Simulation summary

1. Li2CuW2O8 (space group P-1): r²SCAN+U average volume per atom 11 A^3/atom [expt.: volume = 10.64 Å³/atom (diffraction)]
2. OsTh3C3 (space group Cmcm): r²SCAN average volume per atom 18 A^3/atom
3. SrCu2Ga (space group R-3m): r²SCAN average volume per atom 21 A^3/atom [expt.: volume = 20.96 Å³/atom (diffraction)]
4. NaCl-type thorium monoselenide: r²SCAN average volume per atom 26 A^3/atom [expt.: volume = 25.35 Å³/atom (diffraction)]